{"formula": "MgZnO2", "sg": "#156", "case": "+1.5% (0001) biaxial strain", "observed": "MgZnO2 (alloy, P63mc): band gap 4.5 eV (film)", "xc": "HSE06@PBE", "calculated smallest direct gap [eV]": 3.571}
{"formula": "orthorhombic CaTiO3", "sg": "#62", "case": "uniaxially strained by -1% along [001]", "observed": "unstrained CaTiO3 (orthorhombic perovskite, Pnma): smallest direct gap 3.5 eV (Gamma-Gamma, approximate)", "xc": "r2SCAN0", "calculated smallest direct gap [eV]": 4.975}
{"formula": "beta-FeP4", "sg": "C2/c", "case": "-4.5% biaxial strain in the (001) plane", "observed": "unstrained FeP4 (monoclinic, P21/c): band gap 0.32 eV (300 K, thermal gap, twice the resistivity activation energy, resistivity vs temperature)", "xc": "HSEsol", "calculated smallest direct gap [eV]": 2.058}
{"formula": "Mg2PCl", "sg": "#160", "xc": "GW (G0W0@PBEsol)", "calculated smallest direct gap [eV]": 1.161}
{"formula": "CsGeBrI2", "sg": "Pm", "case": "on the lattice of CsGeClI2", "xc": "DFT (PBEsol)", "calculated smallest direct gap [eV]": 0.350}
{"formula": "ZrTiO4", "sg": "#119", "case": "-3% (001) biaxial strain", "observed": "unstrained ZrTiO4 (alloy, Pbcn): band gap 3.65 eV (diffuse reflectance at room temperature)", "xc": "DFT (LDA)", "calculated smallest direct gap [eV]": 2.779}
{"formula": "ZnTe", "sg": "#186", "observed": "ZnTe (F-43m): band gap 2.26 eV", "xc": "PBE+D2", "calculated smallest direct gap [eV]": 1.096}
{"formula": "LiBS2", "sg": "P3m1", "case": "+2% uniaxial strain along [0001]", "xc": "HSE06@PBE", "calculated smallest direct gap [eV]": 2.419}
{"formula": "Al3PAs2", "sg": "#44", "case": "-1.5% [010] uniaxial strain, lateral dimensions fixed", "xc": "HSE06@PBE", "calculated smallest direct gap [eV]": 2.284}
{"formula": "YInF6", "sg": "P4/mmm", "xc": "DFT (PBEsol)", "calculated smallest direct gap [eV]": 4.878}
{"formula": "AgCu3O2", "sg": "R-3m", "xc": "r2SCAN+D3(BJ)", "calculated smallest direct gap [eV]": 1.018}
{"formula": "monoclinic GaAlO3", "sg": "#12", "case": "-2% (001) biaxial strain", "observed": "GaAlO3 (alloy, R-3c): band gap 6.45 eV (film, XPS energy-loss onset)", "xc": "HSE06@PBE", "calculated smallest direct gap [eV]": 5.716}
{"formula": "SnGeO2", "sg": "P4/nmm", "case": "+3% biaxial strain in the (001) plane", "xc": "rev-vdW-DF2", "calculated smallest direct gap [eV]": 1.827}
{"formula": "HfZrO4", "sg": "#119", "xc": "DFT (r2SCAN)", "calculated smallest direct gap [eV]": 4.851}
{"formula": "GeHf3O8", "sg": "P3", "xc": "DFT (PBEsol)", "calculated smallest direct gap [eV]": 4.649}
{"formula": "cubic Na3SbSe4", "sg": "I-43m", "case": "+1.2% biaxial strain in the (001) plane", "xc": "DFT (PBEsol)", "calculated smallest direct gap [eV]": 0.667}
{"formula": "InScN2", "sg": "#123", "xc": "LAK", "calculated smallest direct gap [eV]": 1.554}
{"formula": "CdCl2", "case": "two-dimensional crystal", "xc": "hybrid DFT (HSE06)", "calculated smallest direct gap [eV]": 5.525}
{"formula": "pyrochlore Y2Mn2O7", "case": "ferromagnetic (001) planes stacked antiferromagnetically", "xc": "DFT (PBEsol)", "calculated smallest direct gap [eV]": 1.197}
{"formula": "TiO2(B)", "sg": "C2/m", "observed": "TiO2 (anatase, I41/amd): smallest direct gap 3.98 eV (experiment quoted from earlier work)", "xc": "LDA+U", "calculated smallest direct gap [eV]": 3.300}
{"formula": "MgTiO3", "sg": "#221", "observed": "MgTiO3 (R-3): band gap 3.7 eV (298 K)", "xc": "GW (G0W0@PBEsol)", "calculated smallest direct gap [eV]": 3.284}
{"formula": "SeS2", "sg": "#5", "case": "4 GPa", "xc": "GW (G0W0@PBE)", "calculated smallest direct gap [eV]": 1.476}
{"formula": "wurtzite GaN", "sg": "P63mc", "observed": "band gap 3.44 eV (direct)", "xc": "hybrid DFT (HSE06)", "calculated smallest direct gap [eV]": 2.972}
{"formula": "InGa3Al2As6", "sg": "#5", "case": "[001], [010] shear strain component = +5.4%", "xc": "optB88-vdW", "calculated smallest direct gap [eV]": 0.217}
{"formula": "Mg2ZnO3", "sg": "P-3m1", "case": "-1.2% uniaxial strain along [0001]", "xc": "BLYP", "calculated smallest direct gap [eV]": 3.036}
{"formula": "HfGeO4", "sg": "#7", "xc": "DFT (LDA)", "calculated smallest direct gap [eV]": 3.882}
{"formula": "ScAlN2", "sg": "#156", "xc": "DFT (PBE)", "calculated smallest direct gap [eV]": 3.085}
{"formula": "Si2CN4", "sg": "Aea2", "case": "+2.4% biaxial strain in the (001) plane", "xc": "DFT (PBE)", "calculated smallest direct gap [eV]": 4.366}
{"formula": "AgZn3SbO6", "sg": "R-3c", "xc": "HSE06@PBE", "calculated smallest direct gap [eV]": 1.871}
{"formula": "CdHgS2", "sg": "#160", "case": "+1.2% (0001) biaxial strain", "xc": "HSE06@PBE", "calculated smallest direct gap [eV]": 0.981}
{"formula": "LiC", "sg": "#71", "case": "-2.25% (100) biaxial strain", "xc": "PBE0@PBE", "calculated smallest direct gap [eV]": 5.457}
{"formula": "CsYHgSe3", "sg": "#63", "case": "-1% (001) biaxial strain", "observed": "unstrained CsYHgSe3 (orthorhombic, Cmcm): optical gap 2.54 eV (single crystal, (001) face)", "xc": "HSE06@PBE", "calculated smallest direct gap [eV]": 2.303}